Computed values

[r²SCAN] Ti2In5 (P4/mbm, #127): length of lattice vector a = 10.03 Å, cell parameter along the c axis = 2.990 Å, density = 7.399 g/cm^3, average nearest-neighbor distance = 2.971 Å, minimum nearest-neighbour distance = 2.946 Å [experimental value: a = 10.004, c = 2.998 Å (single crystal, X-ray diffraction)]
[r²SCAN] RbK2LaBr6 (R3, #146), Ba_La defect, 1 out of 4: length of lattice vector a = 8.252 Å, cell parameter along the c axis = 21.53 Å, average nearest-neighbor distance at the 6-coordinate dopant site = 3.208 Å, lattice volume change on a per-atom basis = 1.377 %
[HSE06] BaSn2O3 (C2/c, #15): length of lattice vector a = 5.721 Å, b lattice parameter = 10.83 Å, cell parameter along the c axis = 8.144 Å, density = 5.564 g/cm^3, average nearest-neighbor distance = 2.157 Å, lattice parameter β (conventional cell) = 90.76 °
[PBEsol] B2 NiMn, Pd_Ni defect, 1 out of 16: length of lattice vector a = 2.883 Å, average nearest-neighbor distance at the 8-coordinate dopant site = 2.555 Å, lattice volume change on a per-atom basis = 1.434 %
[PBEsol] ordered Hf0.5Ti0.5F3 (Fm-3m, #225): length of lattice vector a = 8.134 Å
[r²SCAN] Hf2NiSi3 (Fmmm, #69): length of lattice vector a = 7.235 Å, b lattice parameter = 7.661 Å, cell parameter along the c axis = 13.27 Å, density = 9.031 g/cm^3, average nearest-neighbor distance = 2.372 Å, average distance d_avg from Ni to the 3 nearest atoms = 2.133 Å
[r²SCAN] YLuTa2O8 (C2, #5), Mo_Ta defect (site 1 of 2), 1 out of 4: length of lattice vector a = 6.956 Å, b lattice parameter = 10.92 Å, cell parameter along the c axis = 5.048 Å, average nearest-neighbor distance at the 4-coordinate dopant site = 1.879 Å, lattice volume change on a per-atom basis = -0.162 %
[r2SCAN+D3(BJ)] Hf2Zr2NbS10 (P-3m1, #164): length of lattice vector a = 3.598 Å, cell parameter along the c axis = 29.27 Å